DFT results

compound; space group; method; remark; heat of formation [eV per atom]; experiment
C2H6O6; P21/c; DFT (LDA); doubtful: it includes the strain energy of another functional's geometry; -1.33; formation enthalpy = -1426 kJ/mol (298 K, combustion calorimetry)